romarchite (SnO), neutral H at an interstitial site, -0.75% biaxial strain in the (001) plane, 32-atom supercell | DFT (LDA) | density of states within about 0.4 eV of the Fermi level 0.073 states/eV per atom
Y2CoAgSb2 (space group R3m, rhombohedral) | DFT-PBEsol | bulk modulus 92 GPa
MgZnO2(11-20) slab (space group R-3m, rhombohedral), slab thickness = 9.0 Å | HSE06@PBE | electron affinity 3.39 eV
orthorhombic LaScO3 (space group Pnma, orthorhombic) | DFT (LDA) | calculated widest gap near the Fermi level 3.866 eV | calculated gap between filled and empty levels 3.866 eV; vs experiment: band gap = 6.0 eV (onset of optical conductivity)
W2B (space group I4/mcm, tetragonal), neutral W-site vacancy, 24-atom host supercell | DFT (LDA) | density of states within about 0.4 eV of the Fermi level 0.508 states/eV per atom
CoAuAgGa (space group P4mm, tetragonal) | PET-OMat-S (machine-learned potential) (remark: without LO-TO splitting) | top optical phonon 219 cm-1
Pt2GeSi(110) slab (space group Pmc2_1, orthorhombic), slab thickness = 9.3 Å | DFT (LDA) | surface energy 1.23 J/m2
Cu4SO (space group P-43m, cubic) | DFT-PBE | calculated band gap 1.15 eV
layered α-LiAlO2(11-20) slab, slab thickness = 8.4 Å | DFT-PBE | surface energy 1.96 J/m2
rhombohedral Sb2Te3 (space group R-3m) | r2SCAN+D3(BJ) | lattice constant a 4.280 Å | lattice constant c 30.92 Å | density 6.360 g/cm³ | mean distance to the nearest neighbour 3.032 Å | mean spacing of the layers 10.31 Å; vs experiment: a = 4.264, c = 30.458 Å (tetradymite, 298 K), density = 6.44 g/cm³ (tetradymite)
GeSiCSn(11-20) slab (space group R3m, rhombohedral), slab thickness = 7.5 Å | rSCAN (remark: doubtful: it includes the strain energy of another functional's geometry) | surface energy 1.22 J/m2
Hf3SnGe2Si2O16 (space group P1) | DFT-PBE | calculated band gap 3.70 eV
VNbO4 (space group I-4m2) | HSEsol | largest spin moment on one atom 1.848 μB
CaPbB4C4 (space group I422, tetragonal), neutral antisite Pb on the Ca sublattice, 40-atom cell, μ_i = μ_i(pure element) | DFT-PBE | defect formation energy 3.60 eV
NiFe, film with its surfaces parallel to the (001) planes, ~9 Å thick ({10-10} of the parent hexagonal lattice), outermost Fe replaced by Ru | DFT-r2SCAN | calculated band gap 0.00 eV
SrCl2, (010) film, about 13 Å thick, with I for the outermost Cl | DFT-PBEsol | ionization energy 6.67 eV